Formula & Space group & System & Theory & Remark & K$_{0}$ [GPa] & expt. \\
\hline
Cd2STe & P-4m2 & - & PBE+D3 & - & 48 & - \\
CuY & Pm-3m & - & PET-OMAD-S (machine-learned potential) & - & 72 & bulk modulus 70.1 GPa (single crystal, from measured single-crystal elastic constants) \\
L12 Pt$_{3}$Ti & Pm-3m & using the TiAl$_{3}$ cell parameters & SevenNet-0 (machine-learned potential) & - & 215 & - \\
rutile O$_{2}$Sn & - & - & DFT (PBEsol) & - & 194 & bulk modulus 205 GPa \\
cubic MoO$_{3}$Sr & Pm-3m & using the BaMoO$_{3}$ cell parameters & DFT (PBE) & - & 145 & - \\
Sn2CGe & R3m & - & PET-MAD-S 1.6 (machine-learned potential) & - & 71 & - \\
Al$_{2}$Pd$_{2}$Sm & I4/mmm & - & SevenNet-0 (machine-learned potential) & doubtful: it relaxed to a cell whose proportions differ from the given one's by over 8% & 116 & - \\
As$_{2}$Ca$_{2}$OSr$_{2}$ & Imm2 & - & SevenNet-0 (machine-learned potential) & - & 43 & - \\
GeHfO$_{8}$TiZr & I-4 & - & SevenNet-0 (machine-learned potential) & - & 203 & - \\
SrAgSeCl & P4/nmm & - & PET-MAD-S 1.6 (machine-learned potential) & - & 42 & - \\
CoPb & Pm-3m & - & DFT-LDA & - & 122 & - \\
Sn3Si2 & R3m & - & PET-OMat-S (machine-learned potential) & - & 46 & - \\
B2 AgMg & Pm-3m & on the lattice of AgCd & DFT (PBEsol) & - & 65 & unstrained AgMg (beta', Pm-3m): bulk modulus 64.8 GPa (single crystal, 350 K, from single-crystal elastic constants) \\
rock-salt CdS & Fm-3m & - & DFT (PBE) & - & 72 & CdS (P63mc): bulk modulus 60.7 GPa \\
PSc & Fm-3m & using the PrP cell parameters & DFT (PBE) & - & 23 & - \\
TiPtS4 & P3m1 & - & MACE-MPA-0+D3(BJ) (machine-learned potential) & - & 55 & - \\